## In2Ga2ScAlN6 (space group P1)
DFT (LDA) results
computed band-gap energy: 1.95 eV

## L10 FePd (space group P4/mmm), (110) surface, 9.4 Å film
DFT-PBEsol results
specific surface energy: 2.19 J/m²

## LuNbO4 (space group P2/c)
DFT-PBEsol results
average volume per atom: 11.7 Å³ per atom

## InGaSe2 (space group P-3m1), sheet, 4 layers
PET-OMat-S+D3(BJ) (machine-learned potential) results
cleavage energy: 0.34 J/m²

## ordered In0.5Al0.5As (space group R3m), substitutional Pb impurity at the In site (Pb_In), biaxial ε_∥ = -1.2% in (0001) ({111} in cubic indices), 1/7 substitution
DFT-PBE results
substitutional energy: 1.33 eV

## CsFLaN (space group R3m), substitutional C impurity at the N site (C_N), substituted fraction x = 1/7
DFT-PBEsol results
total spin magnetic moment of the cell: 1 Bohr magnetons
maximum local spin moment: 0.580 Bohr magnetons

## C54 TiSi2 (space group Fddd), (001) surface, 8.5 Å film
DFT-PBEsol results
work function Φ: 3.78 eV
measured: TiSi2 (Fddd): work function = 3.95 eV

## C2CoFeO6 (space group R-3), substitutional In impurity at the Co site (In_Co), substituted fraction x = 1/4
DFT (LDA) results
lattice constant a: 4.639 Å
cell length c: 14.50 Å
average nearest-neighbor distance at the 6-coordinate dopant site: 2.132 Å
change in average atomic volume: 2.848 %

## Nb2AsP (space group Imm2), (010) surface, 6.9 Å film
DFT (LDA) results
work function Φ: 4.94 eV

## SeTe2Zn3 (space group Imm2)
Stillinger-Weber (force field) results
remark: without LO-TO splitting
highest optical phonon frequency at Γ: 311 1/cm

## C2GeSi2Sn (space group Cm), (010) surface plane, t_film = 7.0 Å
DFT-PBE results
computed band-gap energy: 0.26 eV

## PbSi (space group P63mc)
DFT-PBE results
DOS within ~0.4 eV of E_F: 0.133 states/eV per atom

## RhAuPb4 (space group I422), (100) surface, 7.1 Å film
DFT-PBE results
work function Φ: 3.59 eV

## cristobalite O2Si (space group P41212), (001) surface plane, t_film = 8.7 Å
DFT-PBEsol results
electron affinity (EA): 4.51 eV
measured: O2Si (amorphous): electron affinity = 0.9 eV (300 K, approximate)

## ordered W0.5Mo0.5N (space group Imm2), (100) surface plane, t_film = 5.7 Å
DFT-PBEsol results
DOS within ~0.2 eV of E_F: 0.395 states/eV per atom

## Br2CrGaS2 (space group Pmm2), 2D form, N = 2 layers
rev-vdW-DF2 results
maximum local spin moment: 2.841 Bohr magnetons

## CdCl2-type NiCl2 (space group R-3m), under -4.5% of biaxial strain in the (0001) plane
DFT-HSE06 results
computed largest energy gap near the Fermi level: 3.762 eV
computed energy separation between the highest filled and lowest empty states: 3.762 eV
maximum local spin moment: 1.609 Bohr magnetons
measured: unstrained NiCl2 (R-3m): band gap = 4.7 eV, ordered moment = 2.11 μB (for Ni)

## CN4Ta2V3 (space group I4/mmm), (110) surface plane, t_film = 8.4 Å
DFT-r2SCAN results
work function Φ: 3.25 eV

## bcc Fe (space group Im-3m), (110) surface, 16.0 Å film
DFT-PBE results
DOS within ~0.2 eV of E_F: 1.051 states/eV per atom
spin polarisation in the vicinity of the Fermi level: 20.76 %
maximum local spin moment: 2.556 Bohr magnetons

## RuPdSi4 (space group R-3m), (11-20) surface, 8.1 Å film
revPBE results
remark: doubtful: it includes the strain energy of another functional's geometry
specific surface energy: 1.02 J/m²

## AlGa2InO6 (space group Cm)
HSE06@PBE results
computed band-gap energy: 4.08 eV

## C15 Ir2Y, neutral H interstitial (H_i), supercell of 24 atoms
DFT-PBEsol results
remark: doubtful: the average over energy may be far from the value at the Fermi level itself, and can even change the other way
DOS within ~0.4 eV of E_F: 0.693 states/eV per atom

## Cd2MgO4Zn (space group P3m1), neutral Zn vacancy (V_Zn), supercell of 32 atoms
DFT-PBEsol results
mean radial displacement of the defect's first coordination shell (positive outward): 0.205 Å
maximum host-atom displacement: 0.246 Å

## TiMo (space group P21/m), (001) surface, 10.1 Å film
DFT-PBE results
specific surface energy: 2.22 J/m²

## AuBr (space group P42/ncm), 2D form, 1-layer slab
PBEsol+D3(BJ) results
computed band-gap energy: 1.98 eV

## Fe2Mn (space group Fmmm), (001) surface plane, t_film = 5.9 Å
MEAM (force field) results
specific surface energy: 2.31 J/m²

## BrO3Rb (space group R3m), (11-20) surface plane, t_film = 9.2 Å
DFT-PBEsol results
E_vac − E_VBM: 6.67 eV

## As3Lu2PSc2 (space group I4/mmm)
DFT-PBE results
DOS within ~0.4 eV of E_F: 0.137 states/eV per atom
mixing enthalpy with respect to P4/mmm LuScP2 and P4/mmm LuScAs2: 11.25 meV atom⁻¹

## Br2Mn, substitutional Li impurity at the Mn site (Li_Mn) in a sheet, 25% Li-doped
DFT-r2SCAN results
total spin magnetic moment of the cell: 14 Bohr magnetons
maximum local spin moment: 4.258 Bohr magnetons

## Fe2O3 (space group R-3c)
SevenNet-0 (machine-learned potential) results
average volume per atom: 10.7 Å³ per atom
measured: Fe2O3 (C2/c): volume = 10.07 Å³/atom (293 K, diffraction)

## SnGeSSe (space group Pmc21), sheet, 2 layers
HSE06@PBE results
remark: doubtful
electron affinity (EA): 3.82 eV

## InTe (space group P63/mmc), sheet, 2 layers
PBE+D2 results
E_vac − E_VBM: 5.07 eV